Computed values

We ran PBEsol on WAu$_{5}$ (P-62m) and found that its average volume per atom is 16.6 Å³/atom.
We ran HISS on W$_{2}$MoCo$_{3}$ (Pmm2) ((010) plane strained biaxially by +2.4%) and found that its average volume per atom is 12.9 Å³/atom.
When Cs4RbKAs2 (P-6m2) is calculated with PBEsol, the average volume per atom is 43.5 Å³/atom.
When W$_{2}$MoSi$_{5}$C$_{8}$ (R3m) is calculated with r²SCAN, the average volume per atom is 11.3 Å³/atom.
When PtAuAg10 (Cm) (-0.8% uniaxial strain along [010]) is calculated with PBEsol, the average volume per atom is 16.4 Å³/atom.
When TiZr$_{2}$C$_{2}$ (Immm) ((001) plane strained biaxially by +1%) is calculated with PET-OMat-S (machine-learned potential), the average volume per atom is 14.7 Å³/atom.
In the lab, SiO2 (C2221) shows a volume of 15.08 Å³/atom (diffraction). When orthorhombic tridymite (SiO$_{2}$) (C222$_{1}$) is calculated with non-SCC DFTB (tight binding), the average volume per atom is 13.9 Å³/atom.
When PoBiBr (P3m1) is calculated with rev-vdW-DF2, the average volume per atom is 35.8 Å³/atom.
Experiment gives TaNi2 (I4/mmm) a volume of 13.23 Å³/atom (diffraction). We ran r2SCAN+rVV10 on TaNi$_{2}$ (Fd-3m) and found that its average volume per atom is 12.5 Å³/atom.
When C4H12I4N2 (P-1) is measured, the volume is 14.31 Å³/atom (85 K, diffraction). We ran HSE06+D3 on C$_{4}$H$_{12}$I$_{4}$N$_{2}$ (P-1) and found that its average volume per atom is 14.9 Å³/atom.
We ran PBEsol on Li$_{2}$HgGeS$_{2}$Se$_{2}$ (Fmm2) ((001) plane strained biaxially by -1%) and found that its average volume per atom is 22.3 Å³/atom.
We ran MACE-MPA-0 (machine-learned potential) on Zr$_{2}$CoPtCu$_{2}$Ga$_{2}$ (P-4m2) (remark: doubtful: it relaxed to a cell whose proportions differ from the given one's by over 8%) and found that its average volume per atom is 15.3 Å³/atom.
Experimentally, CuS (P63/mmc) has a volume of 16.96 Å³/atom (295 K, diffraction). When CuS (P3m1) is calculated with HSE06, the average volume per atom is 17.5 Å³/atom.
When CH$_{5}$NS$_{2}$ (Pc) (under 4 GPa) is calculated with rVV10, the average volume per atom is 10.8 Å³/atom.
We ran HSE06 on IrRu$_{4}$Ag (P3m1) and found that its average volume per atom is 14.0 Å³/atom.
We ran MACE-MPA-0 (machine-learned potential) on CdHg3S2Te2 (R3m) (-2% uniaxial strain along [1-100]) and found that its average volume per atom is 31.8 Å³/atom.
We ran r²SCAN on Sn$_{4}$SSe$_{3}$ (C2/m) (uniaxially strained by -0.8% along [001]) and found that its average volume per atom is 26.5 Å³/atom.
When CH2ClI (Pna21) is measured, the volume is 20.71 Å³/atom (180 K, diffraction). We ran PET-OMat-S+D3(BJ) (machine-learned potential) on CH2ClI (Pna21) and found that its average volume per atom is 19.3 Å³/atom.
We ran PET-OMat-S (machine-learned potential) on CrCu$_{3}$ (I4/mmm) and found that its average volume per atom is 12.6 Å³/atom.
When Mg6Pt8ZnCd (Cmmm) is calculated with MACE-MPA-0 (machine-learned potential), the average volume per atom is 15.9 Å³/atom.
We ran GFN1-xTB (tight binding) on Sn$_{3}$Si (Imm2) (remark: doubtful: this method may have relaxed the cell to another structure than the given one) and found that its average volume per atom is 29.2 Å³/atom.
We ran r²SCAN on Nb$_{8}$CuNi$_{3}$ (C2/m) and found that its average volume per atom is 15.5 Å³/atom.
We ran r²SCAN on Cu4Zn2SiGeSe6Te2 (Pm) and found that its average volume per atom is 22.8 Å³/atom.
We ran HSE06 on Ga2B3N5 (Cm) (-0.75% biaxial strain in the (010) plane) and found that its average volume per atom is 7.7 Å³/atom.
When Ta$_{11}$Cr (Cmmm) ((001) plane strained biaxially by +1.6%) is calculated with MACE-MPA-0 (machine-learned potential), the average volume per atom is 17.8 Å³/atom.
In the lab, unstrained LiLa2RuO6 (P21/c) shows a volume of 12.20 Å³/atom (diffraction). We ran SevenNet-l3i5 (machine-learned potential) on double perovskite LiLa$_{2}$RuO$_{6}$ ((001) plane strained biaxially by +1.2%) and found that its average volume per atom is 12.9 Å³/atom.
We ran revTPSS on Pb3P4 (P-43m) and found that its average volume per atom is 27.1 Å³/atom.
As measured, C6H18Cl4P2Si (P21/c) at ambient pressure has a volume of 11.17 Å³/atom (120 K, diffraction). When C6H18Cl4P2Si (P21/c) (at 0.5 GPa) is calculated with rVV10, the average volume per atom is 10.5 Å³/atom.
We ran PBEsol on Ag$_{2}$HgSiSe$_{4}$ (I-42m) and found that its average volume per atom is 25.1 Å³/atom.
We ran PBEsol on Ta2W3Ru4 (P-3m1) and found that its average volume per atom is 15.3 Å³/atom.
We ran PBEsol on HfTa$_{2}$C (Cmmm) (Cmmm chemical order, 67% hetero-pairs) and found that its average volume per atom is 15.7 Å³/atom.
When IrMn (P4/mmm) is measured, the volume is 13.53 Å³/atom (diffraction). When IrMn (P4/mmm) is calculated with r²SCAN, the average volume per atom is 13.7 Å³/atom.